Simulation summary

Crystal	Symmetry	Case	experiment	Theory	Remark	Result
NaInO2	R3m	-	-	RPA@r²SCAN	-	formation energy -1.86 eV per atom
ordered Na0.5Li0.5S	P-6m2	-	-	LDA	doubtful: this method may have relaxed the cell to another structure than the given one; without LO-TO splitting	highest zone-center phonon 433 cm⁻¹
PdGe	P213	-	-	PET-OMAD-S (machine-learned potential)	-	lowest optical phonon at the zone centre (negative if imaginary) 60.89 cm⁻¹
RbSr2Ca3	P4/mmm	-	-	PET-MAD-S 1.6 (machine-learned potential)	-	formation energy 0.09 eV per atom
NaBaSF	P4/nmm	-	-	PBEsol	-	hole mass (harmonic mean over directions) 1.113 m_e; shear modulus (Hill average) 22.50 GPa; Young's modulus (Hill average) 57.51 GPa; elastic constant C11 84.84 GPa; elastic constant C12 18.50 GPa
CsLaTe2	R3m	-2.4% uniaxial deformation along [11-20]	-	DSH	-	calculated band gap 2.70 eV
CuSiPS	R3m	-	-	PBEsol	without LO-TO splitting	highest zone-center phonon 561 cm⁻¹
MoRh	P2/m	-	-	HSE06	-	density of states within about 0.2 eV of the Fermi level 0.577 states/eV per atom
CaIn2PbI6	R3	-	-	HSE06	-	bulk modulus 15 GPa
Ca6MgCd3Al2	I4mm	-	-	HSE03	-	density of states within about 0.4 eV of the Fermi level 0.530 states/eV per atom
ordered Hg0.75Zn0.25Te	Amm2	at p = 2 GPa	-	r²SCAN	doubtful: the gap is so narrow that the bands may be crossed or inverted	calculated smallest direct gap 0.043 eV
B5N3P2	Imm2	-	-	PBEsol	without LO-TO splitting	highest zone-center phonon 1061 cm⁻¹
LiAlCl4	I-4	-	-	PBEsol	-	lowest optical phonon at the zone centre (negative if imaginary) 49.75 cm⁻¹
Rb2GeF4Br2	I4/mmm	-	-	PBEsol	-	hole mass (harmonic mean over directions) 3.405 m_e; shear modulus (Hill average) 4.90 GPa; Young's modulus (Hill average) 13.27 GPa; elastic constant C11 29.59 GPa; elastic constant C12 8.12 GPa
Ta5NbAs2P4	P1	-	-	r²SCAN	-	calculated band gap 0.00 eV
Ru	-	+3% [11-20] uniaxial strain, lateral dimensions fixed	-	PBEsol	-	lowest optical phonon at the zone centre (negative if imaginary) 191.9 cm⁻¹
CSn3	P3m1	-	-	PET-MAD-S 1.6 (machine-learned potential)	-	formation energy 0.56 eV per atom
MgVGe	P4/nmm	-	-	PBEsol	-	density of states within about 0.2 eV of the Fermi level 0.525 states/eV per atom; shear modulus (Hill average) 52.31 GPa; Young's modulus (Hill average) 132.9 GPa; elastic constant C11 140.8 GPa; elastic constant C12 92.96 GPa; elastic constant C13 50.01 GPa
CuGaSe2	P3m1	-	-	r²SCAN	-	lowest optical phonon at the zone centre (negative if imaginary) 47.03 cm⁻¹
LaLu3S4TeSe	P1	-	-	r²SCAN+D4+SOC	-	volume 28.5 Å³ per atom
ScBiAs2O8	Pnc2	-	-	PBEsol	-	bulk modulus 138 GPa
LaGeTaO6	P-31c	-	-	PBEsol	-	volume 13.1 Å³ per atom
ordered BeMgSe1.5Te0.5	R3m	-	-	PBEsol	without LO-TO splitting	highest zone-center phonon 544 cm⁻¹
NiGaO3	P63/mmc	-1% biaxial strain in the (11-20) plane	-	PBEsol	-	density of states within about 0.2 eV of the Fermi level 0.254 states/eV per atom; spin polarisation near the Fermi level 98.64 %; largest spin moment on one atom 0.762 μB; energy relative to the unstrained cell 1.400 meV/atom; mean in-plane stress, positive in tension -2.353 GPa
ordered Sr0.8Ba0.2O	I4/mmm	-	-	r²SCAN	-	volume 18.1 Å³ per atom
Cr2CSn	P63/mmc	-	-	PBEsol	-	density of states within about 0.2 eV of the Fermi level 0.780 states/eV per atom; spin polarisation near the Fermi level 14.33 %; shear modulus (Hill average) 67.03 GPa; Young's modulus (Hill average) 177.4 GPa; elastic constant C11 250.3 GPa; elastic constant C12 139.8 GPa
ordered In0.5Ga0.5P0.75As0.25	R3m	-	-	r²SCAN	-	lowest optical phonon at the zone centre (negative if imaginary) 41.10 cm⁻¹
MnNi	Pmma	using the MnPt cell parameters	unstrained MnNi (L1_0, P4/mmm): band gap 0 eV (a metal, no gap)	PBEsol+DMFT	-	calculated band gap 0.00 eV
SnTi2Te6	P-31m	-	-	rev-vdW-DF2	-	formation energy -0.55 eV per atom
AuSn	P21/m	-	AuSn (P63/mmc): formation enthalpy -30.51 kJ/mol (273 K, liquid-metal solution calorimetry)	PET-OMat-S (machine-learned potential)	-	formation energy -0.19 eV per atom
Ti2Ru2C3N	Cmmm	using the Ti2Nb2C3N cell parameters	-	BEEF-vdW	-	density of states within about 0.2 eV of the Fermi level 0.686 states/eV per atom
K5AuI4	I4/mmm	-	-	PET-MAD-S 1.6+D3(BJ) (machine-learned potential)	-	elastic constant C44 3.72 GPa; Poisson's ratio (Hill average) 0.268; longitudinal speed of sound in a polycrystal 2.515 km/s; transverse speed of sound in a polycrystal 1.416 km/s; elastic Debye temperature 135.5 K